Computed values

InBi (P4/nmm) | PBEsol | lattice parameter a: 4.896 Å | c-axis length: 4.871 Å | ρ: 9.210 g/cm3 | mean NN distance: 3.130 Å | shortest interatomic distance: 3.130 Å; vs lab value: a = 4.991, c = 4.776 Å (single crystal, single-crystal X-ray diffraction)